According to BEEF-vdW, In6S7 [P21/m] has a volume of 24.7 Å³/atom. In the lab, it shows a volume of 22.86 Å³/atom (diffraction).
At the vdW-DF3-opt2 level, Cu1 Dy1 Ge1 [P6_3mc, #186] shows a volume of 18.5 Å³/atom.
According to MS2, rock-salt CeS has a volume of 24.0 Å³/atom. Experimentally, it has a volume of 24.11 Å³/atom (diffraction).
At the r²SCAN+D3 level, Fe2MnSi [Fm-3m] shows a volume of 10.7 Å³/atom. When it is measured, the volume is 10.92 Å³/atom (diffraction).
According to rev-vdW-DF2, Bi2 Pb1 S4 [Pnma, #62] has a volume of 25.1 Å³/atom. When it is measured, the volume is 25.03 Å³/atom (diffraction).
According to rVV10, Ge1 Na2 S4 Sr1 [R3c, #161] has a volume of 23.5 Å³/atom. Experiment gives Ge1 Na2 S4 Sr1 (R3c) a volume of 23.15 Å³/atom (296 K, diffraction).
At the LAK level, Ni3 P1 [I-4, #82] shows a volume of 11.1 Å³/atom. In experiments on it, the volume is 10.98 Å³/atom (diffraction).
According to PBE+D3, C15 Laves phase CeIr2 has a volume of 17.9 Å³/atom.
According to r2SCAN, orthorhombic perovskite BaZrS3 has a volume of 25.1 Å³/atom.
According to r²SCAN+D3, 2H-WSe2 [P6_3/mmc, #194] has a volume of 20.5 Å³/atom. When WSe2 (P63/mmc) is measured, the volume is 20.15 Å³/atom (diffraction).
According to revPBE, stephanite (Ag5SbS4) (remark: it relaxed far from the starting structure) has a volume of 24.6 Å³/atom. Measurements on it find a volume of 20.80 Å³/atom (diffraction).
According to B3LYP, lithiophilite (LiMnPO4) has a volume of 11.0 Å³/atom. Experiment gives it a volume of 10.81 Å³/atom (diffraction).